First-principles data

zeta-niobia by PBEsol => shear modulus 60 GPa, elastic modulus (E) 153 GPa [measured: Nb2O5 (P2/m): shear modulus 58.5 GPa (polycrystal, 295 K, sonic resonance); Nb2O5 (phase not stated): Young's modulus 180 GPa (298 K)]
TbEr3Br6 (P2/m) by r2SCAN+rVV10 => shear modulus 17 GPa, elastic modulus (E) 42 GPa
MgCuZn (Imma) by r²SCAN => heat of formation -0.21 eV per atom
Gd3TiO5N (Cmc21), (131) surface by r²SCAN (remark: may be polar) => surface energy σ 1.44 J m-2